According to HSE06, Mg₂Be₃S₂Se₃ (space group R3m) has a calculated band gap of 3.21 eV.

According to PBEsol, GaAsS₄ (space group I4̄) (remark: without LO-TO splitting) has a top optical phonon of 400 cm-1.

In experiments on ZnSiO3 (amorphous), the refractive index is 1.65 (at 589 nm). At the LDA level, ZnSiO₃ (zinc metasilicate) (space group R3c) shows a mean electronic relative permittivity of 3.990, a long-wavelength refractive index (mean over directions) of 1.997 and a birefringence (extraordinary less ordinary index) of -0.025.

According to PBEsol, Ba₂SeF₂ (space group I4/mmm) has an elastic constant C33 of 81.88 GPa, an elastic constant C44 of 14.15 GPa, a Poisson's ratio (Hill average) of 0.310, a longitudinal speed of sound in a polycrystal of 3.660 km/s, a transverse speed of sound in a polycrystal of 1.919 km/s and an elastic Debye temperature of 223.1 K.

At the PBEsol level, YNiGa (space group P6₃/mmc) shows a lowest optical phonon at the zone centre (negative if imaginary) of 83.14 cm⁻¹.

At the r2SCAN level, RbAlTe₂ (space group I4/mcm) shows a lowest optical phonon at the zone centre (negative if imaginary) of 52.89 cm⁻¹, a mean lattice thermal conductivity at 300 K of 1.700 W/(m K), a lattice thermal conductivity across the c axis at 300 K of 0.788 W/(m K), a lattice thermal conductivity along the c axis at 300 K of 3.525 W/(m K) and a mean lattice thermal conductivity at 300 K with a single isotope of each element of 1.720 W/(m K).

According to r2SCAN, Pb₃ZnSe₄ (space group I4̄2m) (remark: doubtful) has a mean electron mass of 0.58 m_e.

At the HISS level, Ga₂B₂P₃Sb (space group R3m) shows a calculated band gap of 1.54 eV.

According to LAK, TaPd₂P₂ (space group P3̄m1) has a volume of 16.3 Å³/atom.

At the PBEsol level, V₂Co (space group I4/mcm) (fixed Ta₂Co cell) shows a lowest optical phonon at the zone centre (negative if imaginary) of 76.87 cm⁻¹.

According to HSE06, Ba₂SrNa (space group P4mm) (remark: doubtful: it includes the strain energy of another functional's geometry) has an energy of formation of 0.03 eV/atom.

In the lab, MgO (Fm-3m) shows a volume of 9.34 Å³/atom (diffraction). According to SevenNet-l3i5 (machine-learned potential), MgO (magnesium oxide) (space group R3m) has a volume of 12.3 Å³/atom.

According to PET-MAD-S 1.6 (machine-learned potential), Ca₂AuP (space group Fm3̄m) has a bulk modulus of 54 GPa.

According to PBEsol+U, Cu₃O (space group P3̄1m) has a calculated band gap of 0.00 eV.

At the PBEsol level, YAsTe (space group P4/nmm) (under 4.5 GPa) shows a change in volume of -5.329 %.

According to r2SCAN, CaLa (space group P6̄m2) has a resistivity times mean free path, ρλ (in the basal plane) of 25.68 10⁻¹⁶ Ω m² and a resistivity times mean free path, ρλ (along c) of 11.42 10⁻¹⁶ Ω m².